Computed values

Task: estimate the r2SCAN+D3 result for goslarite (ZnSO4·7H2O).
Answer: atomic volume 8.6 Å3/atom

Task: estimate the hybrid DFT (HSE06) result for NaI in Fm-3m.
Answer: atomic volume 34.2 Å3/atom
In experiments on it, the volume is 33.90 Å³/atom (diffraction).